La3Al [Pm-3m] was studied in SevenNet-l3i5 (machine-learned potential), where its volume per atom equals 30.8 Å3/atom.

Within DFT-PBE, alpha-titanium is found to have a N(E) within ~0.2 eV of EF of 1.087 states/eV per atom, an avg. Fermi velocity vF of 2.720 10⁵ m/s, an arithmetic mean of the Voigt and Reuss shear moduli of 42.52 GPa, a Hill-averaged Young's modulus of 113.4 GPa, an elastic modulus C11 of 168.4 GPa and an elastic modulus C12 of 92.73 GPa. Measurements on Ti (P63/mmc) find a shear modulus of 45.6 GPa (α), a Young's modulus of 105 GPa (alpha, polycrystal), a C11 of 160 GPa (single crystal) and a C12 of 92 GPa (hcp, single crystal, 298 K).

A two-dimensional crystal of ordered InSe0.5S0.5 was studied in DFT (LDA), where its frequency of the lowest Γ-point optical mode (negative values denote imaginary frequencies) equals 40.12 cm-1.

MoVP2I2 [No. 187] (at 0.5 gigapascals) was studied in DFT (LDA), where its N(E) within ~0.2 eV of EF equals 1.066 states/eV per atom, its spin polarisation near the Fermi level equals 42.11 % and its largest single-site spin moment (m_max) equals 1.236 μ_B.

tungsten(VI) oxide [No. 129] (-1.5% biaxial strain in (100), no Poisson relaxation) was studied in PBE+SOC, where its effective mass of electrons equals 0.24 m_e. In experiments on unstrained WO3 (P21/c), the electron mass is 0.9 m_e (298 K, approximate value).

disilicon dinitride oxide [No. 36] (-3% biaxial strain in (010), no Poisson relaxation) was studied in PET-OMat-S (machine-learned potential), where its E_strain equals 23.67 meV/atom and its average of the two in-plane principal stresses (tension taken as positive) equals -10.45 GPa.

Ti3Nb2Al3 [P63/mcm] (-0.75% biaxial strain in the (10-10) plane) was studied in PET-MAD-S 1.6 (machine-learned potential), where its E_strain equals 1.401 meV/atom and its average of the two in-plane principal stresses (tension taken as positive) equals -1.661 GPa.

A sheet of WMoTe4 (-1.6% biaxial strain in its plane) was studied in DFT (LDA) (remark: without LO-TO splitting), where its highest optical phonon frequency at Γ equals 295 cm-1.

Within DFT (r2SCAN), ordered Ta0.5Nb0.5N [No. 12] (-0.8% [100] uniaxial strain) is found to have a N(E) within ~0.2 eV of EF of 0.311 states/eV per atom, an E_strain of 0.669 meV/atom and a uniaxial stress (tension positive) of -2.392 GPa.

HfZrTiN3 [No. 156] (+1.5% (0001) biaxial strain) was studied in SevenNet-0 (machine-learned potential), where its volume per atom equals 11.3 Å3/atom.

Within PET-OMAD-S (machine-learned potential), TiNbRu2 [Fm-3m] is found to have an arithmetic mean of the Voigt and Reuss shear moduli of 71.28 GPa, a Hill-averaged Young's modulus of 193.4 GPa, an elastic modulus C11 of 305.7 GPa, an elastic modulus C12 of 184.2 GPa, an elastic modulus C44 of 79.30 GPa and a VRH Poisson's ratio of 0.356.

Li5SbO5 [No. 12] (-1.5% [001] uniaxial strain) was studied in DFT-PBEsol, where its volume per atom equals 9.6 Å3/atom. In experiments on unstrained Li5SbO5 (C2/m), the volume is 9.64 Å³/atom (diffraction).

Within MACE-MPA-0 (machine-learned potential), Ba2RuTaO6 [P4/mmm] is found to have an arithmetic mean of the Voigt and Reuss shear moduli of 71.40 GPa, a Hill-averaged Young's modulus of 185.9 GPa, an elastic modulus C11 of 269.4 GPa, an elastic modulus C12 of 107.8 GPa, an elastic modulus C13 of 116.1 GPa and an elastic modulus C33 of 198.7 GPa.

TaNb3P4 [C2] was studied in DFT-PBEsol, where its shortest bond length from Nb to its first coordination sphere equals 2.513 angstrom and its maximum distance from Nb to its first-shell neighbors equals 2.526 angstrom.

Within optB88-vdW, yttrium oxyiodide [No. 129] (same cell size and shape as BiOI) is found to have an effective mass of electrons of 1.70 m_e.

Zr11VO24 [No. 25] (+3% (001) biaxial strain) was studied in HSEsol, where its net magnetic moment μ equals 0.03 μB per atom.

Zn2SeTe [P-4m2] was studied in DFT-PBEsol (remark: doubtful), where its one-third of the trace of the high-frequency dielectric tensor equals 8.531 and its static refractive index n(0) averaged over directions equals 2.921.

TaVSe5 [No. 6] was studied in DFT-PBE, where its shortest bond length from V to its first coordination sphere equals 2.357 angstrom and its maximum distance from V to its first-shell neighbors equals 2.596 angstrom.

Within DFT-PBE, TiTa3C4 [No. 156] is found to have a N(E) within ~0.2 eV of EF of 0.496 states/eV per atom.

ordered AlP0.625As0.375 [No. 6] (same cell size and shape as Ga8P5As3) was studied in PBE0@PBE, where its computed energy gap equals 3.05 eV.

Within DFT-PBEsol, L12 TiPt3 [No. 221] is found to have a volume per atom of 14.8 Å3/atom. Experiment gives TiPt3 (Pm-3m) a volume of 14.80 Å³/atom (diffraction).

ordered Ga0.2Al0.8As [No. 8] was studied in DFT (r2SCAN), where its a equals 13.31 angstrom, its b equals 4.016 angstrom, its c equals 9.828 angstrom, its D_calc equals 4.014 g/cm^3, its average nearest-neighbor distance ⟨dNN⟩ equals 2.456 angstrom and its ∠(a, c) of the conventional cell equals 119.5 °.

Cu2In2S3Se [C2] was studied in hybrid DFT (HSE06), where its computed smallest valence-to-conduction band gap at the same k-point equals 0.723 eV. When CuInS1.5Se0.5 (alloy, I-42d) is measured, the band gap is 1.3 eV (film, spray pyrolysis).

BiPTa2O4Te4 [No. 8] was studied in DFT-PBEsol, where its volume per atom equals 22.6 Å3/atom.

FeB-type LaSi [Pnma] was studied in PBE+D4, where its N(E) within ~0.2 eV of EF equals 0.828 states/eV per atom.

Within MACE-MPA-0 (machine-learned potential), HfCo4Al8 [No. 139] is found to have an E_form of -0.49 eV per atom.

Within PBE+U, Tl2CoSiO4 [No. 7] is found to have a net magnetic moment μ of 0.38 μB per atom.

ErHfC4 [No. 47] (+0.5% (010) biaxial strain) was studied in DFT-PBEsol, where its maximum distance from Hf to its first-shell neighbors equals 2.393 angstrom and its strain component in the direction normal to (010) equals -0.265 %.

Within DFT-PBEsol, Li4CuAsF3 [No. 191] (+1.5% [0001] uniaxial strain) is found to have a volume per atom of 12.7 Å3/atom.

CuAu-ordered In0.5Ga0.5Sb (+0.5% (001) biaxial strain) was studied in DFT (LDA), where its volume per atom equals 30.5 Å3/atom.

Within HSE06@PBE, corundum-type indium(III) sulfide is found to have a computed energy gap of 1.46 eV. Experiment gives In2S3 (I41/amd) a band gap of 2.1 eV.

Within DFT (r2SCAN), PbMgS2 [No. 140] is found to have a volume per atom of 21.9 Å3/atom.